DFT results

* monoclinic Ir2ZrSSe5 (Cm): optPBE-vdW cell volume per atom 22.6 Å³ per atom
* rhombohedral ordered Ga0.5Al0.5N (R3m), at 4 GPa: HSE06 hybrid DFT cell volume per atom 10.7 Å³ per atom
* orthorhombic Nb2TiSb (Ama2): mBEEF electronic density of states near the Fermi level (within about 0.2 eV) 1.123 states/eV per atom
* rhombohedral Bi2Ag3K3 (R-3m): DFT (PBEsol) calculated electronic band gap 0.97 eV
* tetragonal LiBGeO4 (I-4), lattice fixed to that of LiBSiO4: DD-RSH-CAM calculated direct band gap 9.706 eV
* monoclinic Pt2NiCo6Ti3 (C2/m): DFT (PBEsol) E_f -0.47 eV/atom
* trigonal Nb2Ta2CN (P3m1), biaxially strained by +2% in the (11-20) plane: HSE12s+SOC calculated electronic band gap 0.00 eV
* orthorhombic Ru3W (Pmm2): DFT-LDA (remark: doubtful: it includes the strain energy of another functional's geometry) E_f -0.02 eV/atom
* triclinic SnCd2SiAsSb3 (P1): DFT (PBEsol) B0 49 GPa
* monoclinic Mg2Sb2S4BrCl (Cm): SCAN cell volume per atom 23.0 Å³ per atom
* orthorhombic Zn2CdTe3 (C2221): PET-OMat-S (machine-learned potential) E_f -0.47 eV/atom
* rhombohedral PbAg2SrCl6 (R-3), +0.75% uniaxial strain parallel to [1-100]: r²SCAN+rVV10 cell volume per atom 28.4 Å³ per atom
* triclinic AlInLi2SeS3 (P1), biaxially strained by +0.8% in the (001) plane: mBJ calculated direct band gap 3.793 eV
* tetragonal Al4ScAs5 (I-4): MACE-MPA-0 (machine-learned potential) E_f -0.51 eV/atom
* 2H-tungsten ditelluride (P63/mmc), biaxially strained by +0.8% in the (0001) plane: r²SCAN+rVV10 (remark: without LO-TO splitting) highest Γ-point phonon frequency 246 cm⁻¹
* Ti2NbBi (P4/mmm): HSE12s elastic Debye temperature θD 348.1 K
* orthorhombic magnesium sesquicarbide (Mg2C3) (Pnnm), biaxially strained by -1.2% in the (001) plane: BEEF-vdW strain-induced change in total energy 2.391 meV atom⁻¹, mean in-plane stress σ∥ (positive = tensile) -2.431 GPa
* monoclinic ordered Ta0.5Nb0.5W (C2/m), lattice fixed to that of TaW2Mo: HSE06 hybrid DFT electronic density of states near the Fermi level (within about 0.2 eV) 0.640 states/eV per atom, average electron speed at the Fermi level 7.004 10⁵ m/s
* TlSiTe3 (P-31m): HISS+SOC calculated electronic band gap 0.00 eV
* monoclinic zinc tungstate (ZnWO4) (P2/c), -2.4% uniaxial strain parallel to [001]: HSE06 hybrid DFT calculated direct band gap 4.464 eV
* monoclinic scandium vanadate (ScVO4) (P2/c), -1.6% uniaxial strain parallel to [010]: HSE06 hybrid DFT calculated electronic band gap 3.36 eV [experimental value: unstrained ScVO4 (I41/amd): optical gap = 3.49 eV (77 K, lowest band of the luminescence excitation spectrum)]
* Ag8Ga (I4/mmm): DFT-LDA (remark: doubtful: it includes the strain energy of another functional's geometry) E_f 0.01 eV/atom
* orthorhombic InLuSe2 (Amm2): HSE06 hybrid DFT calculated direct band gap 0.271 eV
* tetragonal V2ScYO8 (I-4): DFT-LDA ScVO4–YVO4 mixing energy (I41/a endmembers as reference) 11.77 meV atom⁻¹
* tetragonal SnIn2Au (I-4m2): DFT (PBEsol) resistivity–mean free path product in the basal plane 8.208 10⁻¹⁶ Ω m², product of resistivity and electron mean free path along the c direction 8.521 10⁻¹⁶ Ω m²
* monoclinic InZnSr (C2/m): r2SCAN meta-GGA lattice constant a 11.40 Å, cell parameter along the b axis 4.799 Å, c lattice constant 8.380 Å, mass per unit volume 5.585 g/cm^3, average nearest-neighbor distance 2.948 Å, mean separation ⟨d⟩ between strontium and its 16 closest neighbors 3.626 Å
* LiAgAl2Se4 (I-42m), +5.4% shear strain between [110] and [001]: r2SCAN meta-GGA (remark: without LO-TO splitting) highest Γ-point phonon frequency 410 cm⁻¹
* Cr7Ir (I4/mmm): PBEsol+SOC (remark: doubtful) calculated electronic band gap 0.00 eV
* TaP2 (P6/mmm): PET-MAD-S 1.6 (machine-learned potential) (remark: doubtful: it relaxed to a cell whose proportions differ from the given one's by over 8%) cell volume per atom 14.8 Å³ per atom
* rhombohedral In2S2Se (R-3m): rVV10 elastic stiffness coefficient c44 16.23 GPa, Hill-averaged Poisson ratio 0.270
* HP1-SiS2 (P21/c): DFT-LDA (remark: doubtful: it includes the strain energy of another functional's geometry) E_f -0.73 eV/atom [experimental value: SiS2 (Ibam): formation enthalpy = -250.6 kJ/mol (298 K)]
* monoclinic In4O4I3Br (Cm): SevenNet-0+D3(BJ) (machine-learned potential) minimum optical phonon frequency ω_min at the Γ point (imaginary modes negative) -43.34 cm⁻¹